Task: estimate the r2SCAN-L result for Hg2MnPN4 [Fmm2] (remark: doubtful: it includes the strain energy of another functional's geometry).
Answer: formation energy 0.2 eV per atom

Q: What does GFN1-xTB (tight binding) give for NbTiMoS6 [P3m1] (remark: doubtful: it relaxed to a cell whose proportions differ from the given one's by over 8%)?
A: The density of states within about 0.2 eV of the Fermi level is 0.701 states/eV per atom.

Q: What does r2SCAN meta-GGA give for CuCa4O5 [I4/m, tetragonal]?
A: The magnetic moment is 0.1 μB per atom.

Task: estimate the r2SCAN meta-GGA result for ZrHf3C2 [Pm, monoclinic].
Answer: lattice constant a 5.616 Å, lattice constant b 3.290 Å, lattice constant c 5.713 Å, density 10.90 g/cm³, mean distance to the nearest neighbour 2.264 Å and β of the conventional cell 110.1 °

Q: What does PBEsol+DMFT give for NiCd6 [R-3, rhombohedral]?
A: The calculated band gap is 0.0 eV.

Task: estimate the BLYP result for Ca2HfO4 [I4/mmm].
Answer: lowest optical phonon at the zone centre (negative if imaginary) -120.6 cm⁻¹

Q: What does PET-OMat-S (machine-learned potential) give for NbW4Co5 [P4/mmm] (remark: without LO-TO splitting)?
A: The highest zone-center phonon is 223 cm⁻¹.

Task: estimate the r2SCAN meta-GGA result for AuHf4GeC2 [P-6m2, hexagonal].
Answer: formation energy -0.9 eV per atom

Task: estimate the PBEsol+DMFT result for Ti3HfC3Si [R3m, rhombohedral] (+1% uniaxial strain along [0001], other dimensions held).
Answer: largest lasting moment of a d shell in the paramagnet 0.071 μB, largest instantaneous moment of a d shell 1.532 μB and mass enhancement of the quasiparticles 1.082

Task: estimate the SG4 result for In3VTi4 [I4/mmm, tetragonal].
Answer: volume 18 Å³ per atom

Q: What does HSE06+D3(BJ) give for HfTaS3Se [Cm]?
A: The calculated band gap is 0.0 eV.

Task: estimate the sX-LDA result for NbTa3Zr2N2 [P4mm, tetragonal] (+1.6% biaxial strain in the (001) plane).
Answer: density of states within about 0.2 eV of the Fermi level 0.507 states/eV per atom

Q: What does r2SCAN meta-GGA give for ZnCoSc [Imma, orthorhombic] (-2% biaxial strain in the (100) plane)?
A: The volume is 14 Å³ per atom.

Task: estimate the HSE06 hybrid DFT result for Sr2Ca2P2Se [I4/mmm] (at 1 GPa).
Answer: calculated smallest direct gap 1.279 eV

Task: estimate the r2SCAN+D3(BJ) result for C6H9N3S2 [P21, monoclinic].
Answer: formation energy -0.1 eV per atom

Task: estimate the DFT-LDA result for C18H10S4 [P-1, triclinic] (at 6 GPa).
Answer: calculated band gap 0.5 eV

Q: What does DFT (PBEsol) give for TiMnCu2S4 [Fmm2, orthorhombic]?
A: The hole mass (harmonic mean over directions) is 0.851 m_e, the shear modulus (Hill average) is 17.09 GPa, the Young's modulus (Hill average) is 48.01 GPa, the highest zone-centre vibration of the computed cell is 417.4 cm⁻¹, the largest spin moment on one atom is 3.890 μB and the Poisson's ratio (Hill average) is 0.404.

Q: What does r2SCAN meta-GGA give for Mn3Se4 [P63/m, hexagonal] (spins ferromagnetic)?
A: The magnetic moment is 1.9 μB per atom.

Task: estimate the r2SCAN-L result for ScCuV2O7 [C2].
Answer: formation energy -2.5 eV per atom

Task: estimate the TASK result for CsPo [Fm-3m, cubic].
Answer: density of states within about 0.2 eV of the Fermi level 4.187 states/eV per atom and mean Fermi velocity 1.132 10⁵ m/s

Task: estimate the HSEsol result for Zn3AuPdNi [I4/mmm, tetragonal] (+1.5% biaxial strain in the (110) plane, other dimensions held).
Answer: density of states within about 0.4 eV of the Fermi level 0.246 states/eV per atom

Q: What does DFT (PBEsol) give for CaRuFeGe2 [I-4m2]?
A: The formation energy is -0.4 eV per atom.

Task: estimate the mBEEF result for SnSiGe2 [Pmc21, orthorhombic].
Answer: calculated smallest direct gap 0.203 eV

Q: What does HSE06 hybrid DFT give for B2SbAs [Cm] (Cm order with 44% unlike pairs)?
A: The formation energy is 0.2 eV per atom.

Q: What does HSE06 hybrid DFT give for MgZnSe2 [R3m] (+2.4% biaxial strain in the (10-10) plane)?
A: The electron effective mass is 0.16 electron masses.

Q: What does DFT (PBEsol) give for Zn5SeTe4 [I-4, tetragonal]?
A: The elastic constant C13 is 42.45 GPa, the elastic constant C33 is 74.41 GPa, the elastic constant C44 is 33.64 GPa, the Poisson's ratio (Hill average) is 0.297, the longitudinal speed of sound in a polycrystal is 3.900 km/s and the transverse speed of sound in a polycrystal is 2.096 km/s.

Measurements on Li5NBr2 (Immm) find a = 6.024, b = 11.796, c = 3.907 Å (powder X-ray diffraction, on the paper's own axes).
Q: What does HSE06 hybrid DFT give for Li5NBr2 [Immm] (+1.5% biaxial strain in the (001) plane)?
A: The lattice constant a is 3.941 Å, the lattice constant b is 6.108 Å, the lattice constant c is 11.64 Å, the density is 2.471 g/cm³, the mean distance to the nearest neighbour is 2.117 Å and the shortest distance from Li to its first shell of neighbours is 1.910 Å.

Q: What does r2SCAN meta-GGA give for Ta3VS6Se2 [P3m1] (remark: doubtful: a missing or small moment may come from starting with too little spin, or none)?
A: The magnetic moment is 0.1 μB per atom.

Task: estimate the HSE06 hybrid DFT result for Mn2V3AlS8 [R-3m] (on the lattice of Mn2Cr3AlS8).
Answer: largest spin moment on one atom 4.387 μB

Task: estimate the BEEF-vdW result for Ga2In [I4/mmm, tetragonal] (+2% biaxial strain in the (001) plane) (remark: doubtful: the k-mesh, or the interpolation on it, may be too coarse).
Answer: volume 23 Å³ per atom

Q: What does PBEsol+DMFT give for Ni3N [P6322] (+3% biaxial strain in the (10-10) plane, other dimensions held)?
A: The largest lasting moment of a d shell in the paramagnet is 0.123 μB, the largest instantaneous moment of a d shell is 1.078 μB and the mass enhancement of the quasiparticles is 1.627.

Q: What does DFT (PBEsol) give for AsInPbCl6 [P312, trigonal]?
A: The hole mass (harmonic mean over directions) is 0.479 m_e.